- Ag2CdPbO4 [I-42m]: BEEF-vdW volume 18.2 Å^3/atom
- Hg4STe3 [C2/m]: HSE06 volume 26.5 Å^3/atom
- BaBr2O4 [Ccce]: r2SCAN volume 19.3 Å^3/atom
- AlNi4PPd [P4/mmm]: PBEsol volume 11.8 Å^3/atom
- NbPd8Pt2Ta [C2/m], +4.5% uniaxial strain along [100]: PBEsol volume 15.2 Å^3/atom
- Cs2O3Sn2 [R-3m]: r2SCAN volume 26.2 Å^3/atom [expt.: Cs2O3Sn2 (Pnma): volume = 26.63 Å³/atom (diffraction)]
- AgHfPdSi2 [I-4m2]: PET-OMat-S (machine-learned potential) volume 16.3 Å^3/atom
- O3SbY [R3m], at 1.5 GPa: r2SCAN volume 17.3 Å^3/atom